[MVS] FeNbF6 (space group Fm-3m), -0.5% biaxial strain in the (001) plane: net spin moment = 0.38 μB per atom
[r²SCAN+rVV10] GeP (space group P-3m1, No. 164): calculated band gap = 0.00 eV; vs lab value: GeP (C2/m): band gap = 0.9 eV
[PET-OMat-S (machine-learned potential)] LiInZrSe3 (space group P2_1/m, No. 11): G_Hill = 15.99 GPa, E_VRH = 40.05 GPa, νH = 0.253, longitudinal sound velocity vl (polycrystalline) = 3.153 km s⁻¹, S-wave velocity of the polycrystalline material = 1.814 km s⁻¹, θD from the mean sound velocity = 203.4 K
[r²SCAN+D3(BJ)] HfSn2S6 (space group P-31m, No. 162): mass density = 4.850 g/cc, mean nearest-neighbour distance = 2.566 angstrom, unit-cell parameter a = 6.343 angstrom, c lattice constant = 5.977 angstrom, average distance from the Sn site to its 6 nearest neighbors = 2.565 angstrom
[MS-PBEl] LaRu (space group P63/mmc): average volume per atom = 25.4 Å³/atom
[M06-2X] Hg4SeTe3 (space group R3m): calculated minimum direct energy gap = 1.896 eV
[DFT-r2SCAN] NaRhBr6 (space group R-3, No. 148): ΔHf = -0.72 eV atom⁻¹
[DFT-PBEsol] ordered Ba1.5Sr1.5OS2 (space group Cm, No. 8): average electronic part of the relative permittivity = 4.848, static refractive index n(0) averaged over directions = 2.202
[AM05] Rb2CdF2Cl2 (space group I4/mmm, No. 139), at 3 GPa: average volume per atom = 22.1 Å³/atom
[DFT-PBEsol] Ge2BiInTe5 (space group Cm): average volume per atom = 30.1 Å³/atom
[HSE03] ordered MoS0.5Se1.5 (space group C2/m, No. 12), cell parameters taken from Zr2SSe3: net spin moment = 0.48 μB per atom
[rMS-RPBEl] RuCoNiAl3 (space group P4mm, No. 99), (110)-plane biaxial strain: +2%, cell clamped out of plane: D(E) averaged from about 0.2 eV below to about 0.2 eV above EF = 0.363 states/eV per atom, energy relative to the unstrained structure = 12.84 meV/atom, half-trace of the in-plane stress tensor (compression negative) = 8.185 GPa
[DFT-PBEsol] MoP2 (space group Cmc2_1, No. 36): average volume per atom = 14.4 Å³/atom
[PET-OMat-S (machine-learned potential)] CaLaAuCu (space group P3m1): average volume per atom = 27.0 Å³/atom
[MACE-MPA-0 (machine-learned potential)] ZrGeO4 (space group Cmmm, No. 65), (001) biaxial strain, ε = -0.75%: average volume per atom = 11.4 Å³/atom; vs lab value: unstrained ZrGeO4 (I41/a): volume = 10.41 Å³/atom (diffraction)
[DFT-PBEsol] LaHfRh2 (space group P4/mmm, No. 123): ΔHf = -0.71 eV atom⁻¹